We ran DFT-r2SCAN on HfSiC2 in P3m1, trigonal and found that its computed direct band gap is 1.231 eV.

We ran HSE03 on LiI in P63mc and found that its computed direct band gap is 5.261 eV. In the lab, LiI (P63mc) shows an optical gap of 6.12 eV (film, exciton spectrum).

We ran PBE+D3(BJ) on ordered ReSe1.5Te0.5 in P3m1, trigonal and found that its ΔHf is -0.01 eV per atom.

When Fe2CoPd in P4/mmm, tetragonal (-4.5% biaxial strain in the (001) plane, other dimensions held) is calculated with vdW-DF-cx, the mean density of states in a window of roughly ±0.2 eV centred on EF is 0.895 states/eV per atom, the Fermi-surface average of vF is 3.011 10⁵ m/s, the spin polarization near the Fermi level is -57.01 % and the maximum site-projected spin moment is 2.677 μ_B.

We ran BLYP on Li3NbS4 in P-43m (on the lattice of Li3CrS4) and found that its computed energy band gap is 2.63 eV.

When Zn2SmNd in Fm-3m is calculated with PET-OMat-S (machine-learned potential), the ΔHf is -0.33 eV per atom.

When MnCoNi6 in R-3m, rhombohedral is calculated with LDA (VWN), the mean density of states in a window of roughly ±0.2 eV centred on EF is 1.442 states/eV per atom, the spin polarization near the Fermi level is -26.36 % and the maximum site-projected spin moment is 2.900 μ_B.

We ran SevenNet-l3i5 (machine-learned potential) on TiNb3Ru4 in Cmmm and found that its ΔHf is -0.34 eV per atom.

We ran DFT (LDA) on NaLuS2 in R-3m and found that its volume is 20.3 A^3/atom. When NaLuS2 (R-3m) is measured, the volume is 21.49 Å³/atom (293 K, diffraction).

We ran DFT-PBE on SrPbCl4 in R-3m (+4.5% uniaxial strain along [11-20]) and found that its volume is 29.6 A^3/atom.

When ScGaAl2N4 in Pm, monoclinic (+5.4% shear strain between [001] and [010]) is calculated with PW91 (remark: doubtful), the hole effective mass (harmonic mean over directions) is 2.529 m₀.

When chalcopyrite CuGaSe2 in I-42d, tetragonal (+1% uniaxial strain along [001], other dimensions held) is calculated with DFT-PBEsol (remark: doubtful: the gap is so narrow that the bands may be crossed or inverted), the computed direct band gap is 0.089 eV. In experiments on unstrained CuGaSe2 (I-42d), the band gap is 1.63 eV.